Calculations on orthorhombic RhGe with LDA yield a density of states within about 0.2 eV of the Fermi level of 0.481 states/eV per atom.

Calculations on orthorhombic Ge2Si7C in No. 44 with MACE-MPA-0 (machine-learned potential) yield a shear modulus (Hill average) of 43.76 GPa, a Young's modulus (Hill average) of 112.2 GPa, a Poisson's ratio (Hill average) of 0.282, a Vickers hardness (empirical estimate) of 6.608 GPa, a longitudinal speed of sound in a polycrystal of 6.773 km/s and a transverse speed of sound in a polycrystal of 3.732 km/s.

With HSE06, we obtain for monoclinic TaWV2C4 in No. 12 a density of states within about 0.2 eV of the Fermi level of 0.296 states/eV per atom.

With rSCAN, we obtain for B2 NiGa a density of states within about 0.2 eV of the Fermi level of 0.413 states/eV per atom and a mean Fermi velocity of 7.209 10⁵ m/s.

In experiments on HgCoC4N4Se4 (I-4), the volume is 21.00 Å³/atom (213 K, diffraction). Calculations on tetragonal HgCoC4N4Se4 in No. 82 with MACE-MPA-0 (machine-learned potential) yield a volume of 24 Å³ per atom.

Calculations on cubic Be2Ge in No. 225 with r2SCAN yield a density of 3.910 g/cm³, a mean distance to the nearest neighbour of 2.321 Å, a lattice constant a of 5.360 Å and a mean distance from the Be site to its 4 nearest neighbours of 2.321 Å.

With evGW0@r²SCAN, we obtain for orthorhombic SrAu2GeS4 in No. 23 a theoretical band gap of 1.7 eV.

With PBEsol, we obtain for rhombohedral Zr3TaC2N2 in No. 166 (ε_biax = +1% in the (0001) plane) a theoretical band gap of 0.0 eV.

With PET-OMat-S (machine-learned potential), we obtain for TeSe2 in P-3m1 (remark: doubtful: it includes the strain energy of another functional's geometry) an energy relative to the P41212 structure of -88.23 meV/atom.

With PBEsol, we obtain for RuAgPtNiAl4 in Pmmm an energy of formation of -0.6 eV per atom.

Calculations on monoclinic ordered Hg0.6Zn0.4Se in No. 8 with HSE06 yield a theoretical band gap of 0.6 eV.

Calculations on η2-AlCu in No. 12 (+2.25% biaxial strain parallel to (001), zero out-of-plane strain) with EAM (force field) yield an energy relative to the unstrained cell of 15.95 meV/atom and a mean in-plane stress, positive in tension of 7.691 GPa.

Calculations on rhombohedral NbSeSH in No. 160 (under uniaxial strain of -3% in the [11-20] direction) with AM05 yield a hole mass (harmonic mean over directions) of 0.768 m_e.

With HISS, we obtain for RbRaF6 in Pm-3 (remark: doubtful: the cells may differ in a second way, such as a distortion that only some of them made, so their differences needn't come from the stated change) a density of states within about 0.4 eV of the Fermi level of 0.793 states/eV per atom.

Calculations on orthorhombic RuCoCu2Al2 in No. 42 with PBEsol yield a net moment of 0.2 μB per atom.

With PBEsol, we obtain for Ag3Zn in Fm-3m (on the lattice of Li3Zn) a density of states within about 0.2 eV of the Fermi level of 0.274 states/eV per atom, a mean Fermi velocity of 13.60 10⁵ m/s, an elastic constant C11 of 117.3 GPa, an elastic constant C12 of 123.1 GPa and an elastic constant C44 of 56.15 GPa.